Simulation summary

PBEsol0 gives Li2ZrWO6 (space group R3) a theoretical smallest valence-to-conduction band gap at the same k-point of 5.171 eV.

HSE06@PBE predicts that GeSi7 (space group Pmm2) (at 3 GPa) has a theoretical smallest valence-to-conduction band gap at the same k-point of 1.162 eV.

revPBE predicts that TiSi2C3 (space group P3m1) has a theoretical smallest valence-to-conduction band gap at the same k-point of 0.685 eV.

HSE gives ordered Ge1.5Si1.5N4 (space group Imm2) a theoretical smallest valence-to-conduction band gap at the same k-point of 3.334 eV.

HSE06@PBE predicts that LuAlZrO5 (space group Amm2) (at 6 GPa) has a theoretical smallest valence-to-conduction band gap at the same k-point of 5.831 eV.

vdW-DF-cx predicts that ordered W0.75Mo0.25S2 (space group P-6m2) has a theoretical smallest valence-to-conduction band gap at the same k-point of 1.536 eV. Experiment gives W0.75Mo0.25S2 (alloy, P63/mmc) an optical gap of 1.9 eV (1 layer, reflectance contrast at room temperature).

LAK gives Pb2SnTiO6 (space group P4/mmm) a theoretical smallest valence-to-conduction band gap at the same k-point of 2.901 eV.

AM05 predicts that Sr2ZrTiO6 (space group I4/m) (-1% uniaxial strain along [001]) has a theoretical smallest valence-to-conduction band gap at the same k-point of 2.687 eV.